Task: estimate the DFT-PBE result for rhombohedral PbMgS2 (R3m).
Answer: density 4.288 g/cm³, mean distance to the nearest neighbour 2.599 Å, lattice constant a 4.134 Å, lattice constant c 46.41 Å and mean distance from the Mg site to its 4 nearest neighbours 2.492 Å

Q: What does PBE+D3(BJ) give for tetragonal SrO (P4/nmm)?
A: The density is 5.159 g/cm³, the mean distance to the nearest neighbour is 2.438 Å, the lattice constant a is 4.419 Å, the lattice constant c is 3.415 Å and the mean distance from the Sr site to its 4 nearest neighbours is 2.438 Å.
As measured, SrO (cubic, Fm-3m) has a density of 4.99 g/cm³ (single crystal, 300 K).

Task: estimate the DFT-PBEsol result for trigonal Nd2O2Se (P-3m1).
Answer: density 7.196 g/cm³, mean distance to the nearest neighbour 2.457 Å, lattice constant a 3.921 Å, lattice constant c 6.923 Å and mean distance from the Nd site to its 4 nearest neighbours 2.336 Å
Measurements on it find a = 3.975, c = 6.985 Å (diffraction).

Task: estimate the DFT-PBEsol result for orthorhombic Sn3HfZr2O9 (Cmmm).
Answer: density 6.809 g/cm³, mean distance to the nearest neighbour 2.152 Å, lattice constant a 5.851 Å, lattice constant b 17.61 Å, lattice constant c 4.076 Å and mean distance from the Sn site to its first shell of neighbours 2.881 Å

Task: estimate the DFT-PBE result for rhombohedral Zr2OsCo3 (R-3m).
Answer: density 10.46 g/cm³, mean distance to the nearest neighbour 2.625 Å, lattice constant a 4.955 Å, lattice constant c 12.31 Å and mean distance from the Os site to its 6 nearest neighbours 2.501 Å

Q: What does DFT-r2SCAN give for rhombohedral TiMo3 (R-3m)?
A: The density is 8.899 g/cm³, the mean distance to the nearest neighbour is 2.711 Å, the lattice constant a is 8.821 Å, the lattice constant c is 2.789 Å and the mean distance from the Ti site to its 8 nearest neighbours is 2.730 Å.

Task: estimate the DFT-PBEsol result for tetragonal CdSnO2 (P4/mmm).
Answer: density 7.553 g/cm³, mean distance to the nearest neighbour 2.419 Å, lattice constant a 3.458 Å, lattice constant c 4.837 Å and mean distance from the Sn site to its 6 nearest neighbours 2.436 Å

Task: estimate the DFT-PBEsol result for face-centered cubic Ta.
Answer: density 16.50 g/cm³, mean distance to the nearest neighbour 2.953 Å, lattice constant a 4.177 Å and shortest distance from Ta to another atom 2.953 Å
In experiments on Ta (Im-3m), the density is 16600 kg/m³ (at STP).

Q: What does DFT-PBE give for C15 LuAl2 ((001) in-plane biaxial strain of -0.75%)?
A: The density is 6.590 g/cm³, the mean distance to the nearest neighbour is 2.880 Å, the shortest distance from Lu to its first shell of neighbours is 3.196 Å, the longest distance from Lu to its first shell of neighbours is 3.346 Å and the strain normal to the (001) plane is 0.322 %.
In experiments on unstrained LuAl2 (Fd-3m), the density is 6.552 g/cm³ (X-ray density).

Q: What does rev-vdW-DF2 give for SnZn3S4 (Pm)?
A: The density is 3.814 g/cm³, the mean distance to the nearest neighbour is 2.325 Å, the lattice constant a is 5.286 Å, the lattice constant b is 3.823 Å, the lattice constant c is 9.774 Å and the β of the conventional cell is 102.4 °.

Task: estimate the DFT-PBEsol result for β-pyrochlore CsW2O6 ((001) in-plane biaxial strain of -4.5%).
Answer: density 7.609 g/cm³, mean distance to the nearest neighbour 2.038 Å, shortest distance from O to its first shell of neighbours 1.893 Å, longest distance from O to its first shell of neighbours 1.921 Å and strain normal to the (001) plane 3.086 %

Q: What does DFT-PBEsol give for NiCo2Si6 (Immm)?
A: The density is 5.059 g/cm³, the mean distance to the nearest neighbour is 2.297 Å, the lattice constant a is 3.767 Å, the lattice constant b is 5.327 Å, the lattice constant c is 11.29 Å and the mean distance from the Ni site to its 8 nearest neighbours is 2.323 Å.

Q: What does DFT-r2SCAN give for rhombohedral Ba2LaRuO6 (R-3)?
A: The density is 6.467 g/cm³, the mean distance to the nearest neighbour is 2.165 Å, the lattice constant a is 6.083 Å, the lattice constant c is 14.68 Å and the mean distance from the Ba site to its 6 nearest neighbours is 2.881 Å.

Q: What does DFT-PBE give for TaNb3C4 (P-6m2)?
A: The density is 7.968 g/cm³, the mean distance to the nearest neighbour is 2.148 Å, the lattice constant a is 3.720 Å, the lattice constant c is 8.829 Å and the mean distance from the C site to its 4 nearest neighbours is 2.162 Å.

Task: estimate the DFT-PBE result for trigonal MnNbP2 (P-3m1).
Answer: density 6.030 g/cm³, mean distance to the nearest neighbour 2.395 Å, lattice constant a 3.317 Å, lattice constant c 6.064 Å and mean distance from the Nb site to its 6 nearest neighbours 2.547 Å

Q: What does PBE+D3(BJ) give for InS (C2/m)?
A: The density is 5.303 g/cm³, the mean distance to the nearest neighbour is 2.553 Å, the lattice constant a is 11.69 Å, the lattice constant b is 3.974 Å, the lattice constant c is 4.243 Å and the β of the conventional cell is 111.0 °.
Measurements on InS (orthorhombic, Pnnm) find a density of 5.2 g/cm³ (298 K).